Task: estimate the PBE result for FeTa3O2 (Cmcm).
Answer: volume per atom 12.7 Å3/atom

In the lab, BiOF (P4/nmm) shows a volume of 14.66 Å³/atom (diffraction).
Task: estimate the HSE06 result for zavaritskite (BiOF).
Answer: volume per atom 14.5 Å3/atom

Q: What does r²SCAN give for ScV4C5 (R-3m)?
A: The volume per atom is 9.5 Å3/atom.

Task: estimate the r²SCAN result for K2CuAlSb2 (Ibam).
Answer: volume per atom 28.2 Å3/atom

Task: estimate the r²SCAN result for Na10Mn13P12 (P4mm).
Answer: volume per atom 18.6 Å3/atom

Experiment gives Zr3Ir (I-42m) a volume of 20.59 Å³/atom (diffraction).
Q: What does PBE give for Zr3Ir (Pm-3n)?
A: The volume per atom is 19.9 Å3/atom.

Task: estimate the HSEsol result for cubic TlGeBr3.
Answer: volume per atom 31.5 Å3/atom

Task: estimate the r²SCAN result for Rb4Cu2Sb3Te8 (P-3m1).
Answer: volume per atom 34.7 Å3/atom

Task: estimate the r2SCAN+rVV10 result for Hf5Si3B (P63/mcm).
Answer: volume per atom 16.6 Å3/atom

Task: estimate the r²SCAN result for NaBaGa2Sn2 (P63/mmc) (spin polarization neglected).
Answer: volume per atom 29.7 Å3/atom

Q: What does r²SCAN give for UTaN3 (Pnma)?
A: The volume per atom is 12.3 Å3/atom.

As measured, Ni3TeO6 (R3) has a volume of 10.37 Å³/atom (292 K, diffraction).
Q: What does r²SCAN give for Ni3TeO6 (R3)?
A: The volume per atom is 10.3 Å3/atom.

Q: What does PBE give for LuY(BO3)2 (R-3)?
A: The volume per atom is 11.8 Å3/atom.

Task: estimate the r2SCAN+rVV10 result for Na3Mn3SbP2 (P4/nmm).
Answer: volume per atom 20.3 Å3/atom

Task: estimate the r2SCAN+U+rVV10 result for Tl2CuFeCl6 (Fm-3m).
Answer: volume per atom 22.9 Å3/atom

Q: What does r2SCAN+rVV10 give for EuCO3 (P21/m)?
A: The volume per atom is 12.8 Å3/atom.

Task: estimate the r²SCAN result for BaRu2O5Cl2 (C2).
Answer: volume per atom 17.4 Å3/atom

Task: estimate the PBE result for Lu4Ir7Ge4B2 (I4/mmm).
Answer: volume per atom 16.4 Å3/atom

Task: estimate the r2SCAN+D4 result for Cd(OH)2·H2O (Cm).
Answer: volume per atom 8.8 Å3/atom

Q: What does r2SCAN+U+rVV10 give for MnCrSi2O6 (C2/c)?
A: The volume per atom is 11.4 Å3/atom.

Task: estimate the r²SCAN result for LiNiAl (Fdd2).
Answer: volume per atom 12.0 Å3/atom

Q: What does vdW-DF-cx give for TlBi2O4I (P4/mmm)?
A: The volume per atom is 18.3 Å3/atom.

Q: What does HSE06 give for BeMnO2 (Pna21)?
A: The volume per atom is 9.5 Å3/atom.

When Ba4CeMn3O12 (R-3m) is measured, the volume is 13.88 Å³/atom (diffraction).
Task: estimate the r2SCAN+U result for 12R-Ba4CeMn3O12.
Answer: volume per atom 14.0 Å3/atom